DFT results

- Sb4S2Se3Te (Pm): PET-OMAD-S+D3(BJ) (machine-learned potential) Voigt–Reuss–Hill shear modulus 16.00 GPa, polycrystalline Young's modulus (Hill) 42.77 GPa, isotropic Poisson ratio (VRH) 0.337
- cubic RbFeCl₃ (Pm3̄m): PBEsol magnetization M 0.00 μB per atom
- orthorhombic PbWO₃ (Cmmm): PBEsol E_f -1.61 eV per atom
- Sr2FeNbO6 (C2/m), +2.4% uniaxial strain along [010]: HSE06 (remark: not the ground state) magnetization M 0.50 μB per atom
- monoclinic FeMn₂S₄ (C2/m): PBEsol wavenumber of the lowest-lying optical phonon at the Brillouin zone centre (negative if imaginary) 70.10 cm⁻¹
- rhombohedral Ba₂PBr (R3̄m): PBEsol+D3(BJ) E_f -1.86 eV per atom
- triclinic C₁₄H₁₀Br₄FeS₉ (P1̄): PET-OMat-S+D3(BJ) (machine-learned potential) wavenumber of the lowest-lying optical phonon at the Brillouin zone centre (negative if imaginary) 22.63 cm⁻¹
- monoclinic Nb₁₀PdPt (C2/m): r2SCAN+SOC DOS near EF (about ±0.4 eV) 0.883 states/eV per atom
- rhombohedral Cu₃VS₃Te (R3m): PBEsol bulk elastic modulus 47 GPa
- tetragonal CuAl₃In₂Se₈ (P4̄): r²SCAN onset of the high-absorption region (α ≥ 10/μm) 2.829 eV, reflectivity R(λ = 589 nm) 23.20 %, refractive index at a wavelength of 589 nm 2.837, k at 589 nm 0.232, refractive index at a wavelength of 193 nm 2.340, k at 193 nm 1.988
- orthorhombic YSn₃ (Cmcm), at 2 GPa: HSE06 bulk elastic modulus 71 GPa
- orthorhombic CaPd₅AlGa (Fmm2): OFR2 DOS near EF (about ±0.4 eV) 0.340 states/eV per atom
- orthorhombic Ca₂Cu (Pnma): PBEsol cell volume per atom 27.7 Å³/atom
- Y4In2O (P21/m), +2% biaxial strain in the (001) plane: vdW-DF2 DOS near EF (about ±0.4 eV) 0.711 states/eV per atom
- trigonal FrKNaAs (P3̄m1): r²SCAN (remark: doubtful: the gap is so narrow that the bands may be inverted) mh* (harmonic average over directions) 1.096 mₑ
- VCoGe (F-43m): WC vt (polycrystal) 3.632 km s⁻¹, Debye temperature from elastic constants 504.7 K
- MgMoS4 (P2/c): r²SCAN E_f -0.73 eV per atom
- tetragonal ScZrBi (I4/mmm), -1.5% biaxial strain in the (110) plane: r²SCAN cell volume per atom 23.8 Å³/atom
- TiV2Ga3 (Cmmm): r²SCAN length of lattice vector a 3.789 Å, lattice constant b 11.31 Å, c 3.994 Å, density ρ 6.967 g/cm3, avg. NN distance rNN 2.642 Å
- tetragonal CsNa₂VSe₄ (I4̄2m): HSE06 calculated electronic band gap 2.03 eV
- NiAs-type BaO (P6₃/mmc), at 4 GPa: r²SCAN cell volume per atom 19.6 Å³/atom
- orthorhombic Cu₃ClI₂ (Imm2): PBEsol (remark: doubtful) static dielectric constant ε0 8.2
- tetragonal MnRh₂Al₄ (P4/mmm): r2SCAN+SOC magnetization M 0.00 μB per atom
- rutile VO2 (P42/mnm), spins parallel: LDA largest single-site spin moment (m_max) 0.718 μB
- monoclinic BaBiO₃ (C2/m), +3% uniaxial strain along [001]: r²SCAN cell volume per atom 16.8 Å³/atom; vs measured: unstrained BaBiO3 (C2/m): volume 16.42 Å³/atom (diffraction)
- Pd2Pt2Si (Cmmm): PBEsol E_f -0.47 eV per atom
- tetragonal Cs₃Cu₂Cl₃IBr (I4̄m2): PET-MAD-S 1.6 (machine-learned potential) (remark: without LO-TO splitting) highest optical phonon frequency at Γ 253 cm⁻¹
- monoclinic FePd₄Pt₄ (C2/m): PBEsol density ρ 16.07 g/cm3, avg. NN distance rNN 2.687 Å, length of lattice vector a 8.665 Å, lattice constant b 3.880 Å, c 8.174 Å, conventional unit-cell parameter β 108.3 °
- monoclinic CaOF (C2/m), +3.6% biaxial strain in the (001) plane: mBEEF (remark: doubtful) mh* (harmonic average over directions) 7.399 mₑ
- trigonal Fe₂Co₃Ga (P3̄m1), +3% biaxial strain in the (0001) plane, other dimensions held: PBEsol avg. NN distance rNN 2.417 Å, shortest center-to-vertex distance in the Co coordination polyhedron 2.395 Å, longest Co bond length in the first coordination shell 2.868 Å
- orthorhombic Sn₄N (Cmce): LDA (remark: doubtful: it includes the strain energy of another functional's geometry) E_f 0.13 eV per atom
- CdZn6Se7 (R3m): HSE06 calculated electronic band gap 1.91 eV